At the r²SCANh level, kagome-staircase Ni3V2O8 shows an elastic tensor component C33 of 249 GPa, an elastic tensor component C44 of 67.5 GPa and an elastic tensor component C66 of 72.3 GPa.
According to optB86b-vdW, alpha-Ti (P63/mmc) has a bulk elastic modulus of 117 GPa. Measurements on it find a bulk modulus of 105.1 GPa (isothermal).
At the DFT (PBEsol) level, Heusler Cu2NiSn shows a cell parameter a of 5.974 Å. As measured, it has a = 5.92 Å (Cu2AlMn type (L21)).
At the B3LYP level, hexagonal La2O2S (P-3m1, No. 164) shows a cell volume per atom of 20 Å3/atom. Measurements on it find a volume of 19.70 Å³/atom (diffraction).
At the DFT-LDA level, LuCo3 (R-3m, No. 166) shows a cell volume per atom of 13 Å3/atom.
According to vdW-DF3-opt2, NaCl-type ThS has a cell volume per atom of 23 Å3/atom. Experimentally, it has a volume of 22.80 Å³/atom (diffraction).
At the vdW-DF3-opt2 level, Cs2AgSbCl6 double perovskite shows a cell parameter a of 10.624 Å. Experimentally, it has a = 10.701 Å (powder X-ray diffraction).
At the AM05 level, perovskite KMgF3 (Pm-3m) (remark: the highest polar mode's) shows an ωTO(Γ) of 437 1/cm.
According to DFT-LDA, TlAsSe2 (P21/c) has a cell volume per atom of 25 Å3/atom. Experimentally, it has a volume of 27.29 Å³/atom (293 K, diffraction).
According to HSEsol, CsTmZnTe3 (Cmcm, No. 63) (remark: 4f levels left out) has a calculated E_gap of 2.0 eV.
According to r²SCAN+D3, α-Cr2O3 has a spin moment at the Cr site of 2.34 μ_B. When it is measured, the ordered moment is 2.8 μB (corundum, for Cr, neutron diffraction).
According to r²SCAN+D4, alpha-NbO2 has a static dielectric constant of 31. In experiments on it, the static permittivity is 28 (low-temperature phase (distorted rutile), in the basal plane, 298 K, IR reflectance oscillator fit).
At the hybrid DFT (HSE06) level, SiS2-type BeBr2 shows a cell volume per atom of 35 Å3/atom. Experimentally, it has a volume of 26.77 Å³/atom (diffraction).
According to HSE06+D3, CuN3 (I41/a) has a calculated minimum direct band gap of 2.70 eV. Experiment gives it a band gap of 4.17 eV.
According to MS2, Mg2Pb (Fm-3m, No. 225) has a bulk elastic modulus of 40 GPa. As measured, it has a bulk modulus of 38.6 GPa.
According to DFT (r2SCAN), gamma'-MoC has an elastic tensor component C33 of 495 GPa, an elastic tensor component C44 of 149 GPa and an elastic tensor component C66 of 186 GPa.